crystal	symmetry	case	method	remark	result	measured
In2GaAl2P5	R3m	Zn substituting for In (site 1 of 2), 1 in 8	r²SCAN	doubtful: the moment doesn't fit the electron count, so bands are partly filled on this k-mesh	computed max. energy gap near E$_F$ 1.461 eV; computed occupied-unoccupied gap 0.000 eV	-
Cd3SSeTe	P3m1, trigonal	biaxially strained by -1.5% in the ordered crystal's own (0001) plane	HSE	-	computed max. energy gap near E$_F$ 0.822 eV; computed occupied-unoccupied gap 0.822 eV	-
InAlO$_3$	R32, rhombohedral	-	PBE+D3	-	computed max. energy gap near E$_F$ 2.272 eV; computed occupied-unoccupied gap 2.272 eV	-
AlN	F-43m	Ge substituting for Al, 3.7% Ge	PW91	-	computed max. energy gap near E$_F$ 3.310 eV; computed occupied-unoccupied gap 0.000 eV	undoped AlN (zincblende, F-43m): band gap 5.4 eV (298 K)
hafnium oxide (HfO$_2$)	P$\bar{3}$m1, trigonal	neutral hafnium self-interstitial (Hf$_\text{i}$), periodic cell with 27 atoms	GGA-PBE	doubtful: the moment doesn't fit the electron count, so bands are partly filled on this k-mesh	computed max. energy gap near E$_F$ 3.675 eV; computed occupied-unoccupied gap 0.000 eV	HfO2 (phase not stated): band gap 6.0 eV (gate oxide)
Al$_3$NPAs	Imm2, orthorhombic	-	HSE	-	computed max. energy gap near E$_F$ 1.201 eV; computed occupied-unoccupied gap 1.201 eV	-
ordered Ge$_{0.25}$Si$_{0.75}$O$_2$	C2/m, monoclinic	-	DFT-LDA	-	computed max. energy gap near E$_F$ 3.617 eV; computed occupied-unoccupied gap 3.617 eV	-
4H-zinc sulfide	P6$_3$mc, hexagonal	substitutional selenium on the sulfur site (Se$_\text{S}$) (site 2 of 2), 1 of 16 replaced	PBE+D3(BJ)	-	computed max. energy gap near E$_F$ 2.276 eV; computed occupied-unoccupied gap 2.276 eV	undoped ZnS (4H, P63mc): band gap 3.85 eV
Ba$_2$ZrSnO$_6$	Fm$\bar{3}$m, cubic	-	r²SCAN	-	computed max. energy gap near E$_F$ 4.862 eV; computed occupied-unoccupied gap 4.862 eV	BaZr0.5Sn0.5O3 (alloy, Pm-3m): band gap 4.2 eV (UV-vis diffuse reflectance at room temperature)
CaCdO2	P4/mmm	neutral Cd-on-Ca antisite, 32-atom cell	HSE06@PBE	-	computed max. energy gap near E$_F$ 1.696 eV; computed occupied-unoccupied gap 1.696 eV	undoped Cd0.5Ca0.5O (alloy, Fm-3m): optical gap 2.83 eV
ordered MoSe$_{1.5}$Te$_{0.5}$	Pmm2, orthorhombic	-	HSE06@PBE	-	computed max. energy gap near E$_F$ 1.117 eV; computed occupied-unoccupied gap 1.117 eV	MoSe1.5Te0.5 (alloy, P63/mmc): optical gap 1.42 eV (1 layer, photoluminescence peak)
NaScCl$_4$	Pbcn, orthorhombic	substitutional selenium on the chlorine site (Se$_\text{Cl}$) (next to 1 Sc), 1 of 16 replaced	HSEsol	-	computed max. energy gap near E$_F$ 1.909 eV; computed occupied-unoccupied gap 1.855 eV; total magnetic moment per cell 1 μ_B; largest on-site spin moment 0.529 μ_B	-